Simulation summary

DFT-r2SCAN run on In8SeSTe6 [Cmm2] finished: mean atomic volume = 32.1 Å3/atom
DFT-PBE run on GeSi5 [P3m1] finished: mean atomic volume = 20.9 Å3/atom
DFT-PBEsol run on AgPS₂ [R-3, rhombohedral] finished: mean atomic volume = 19.9 Å3/atom
r2SCAN+D3(BJ) run on AuBiCl₄ [Cmmm, orthorhombic], at 3 GPa finished: mean atomic volume = 26.4 Å3/atom
WC run on Bi2AlFeO6 [R3], +1.5% uniaxial strain along [0001] (remark: not the ground state) finished: mean atomic volume = 11.9 Å3/atom
DFT-PBEsol run on stannite-type Cu₂CdSnTe₄, at 1 GPa finished: mean atomic volume = 28.9 Å3/atom
DFT-PBE run on fluorite-type Al₂Cu, at 20 GPa finished: mean atomic volume = 14.0 Å3/atom [experiment: Al2Cu (I4/mcm) at ambient pressure: volume = 14.96 Å³/atom (diffraction)]
DFT-PBEsol run on ordered SnS₀.₄Te₀.₆ [I4/mmm, tetragonal] finished: mean atomic volume = 28.3 Å3/atom
DFT (LDA) run on magnesium tin nitride (MgSnN₂) [R3m, rhombohedral] finished: mean atomic volume = 13.7 Å3/atom
PET-MAD-S 1.6 (machine-learned potential) run on Y2HfGeO7 [Cm], at 2.5 GPa finished: mean atomic volume = 12.2 Å3/atom
DFT-PBE run on Si3C5 [P-43m] finished: mean atomic volume = 9.3 Å3/atom
WC run on cubic BaTiO3 [Pm-3m] finished: mean atomic volume = 12.6 Å3/atom [experiment: volume = 12.86 Å³/atom (diffraction)]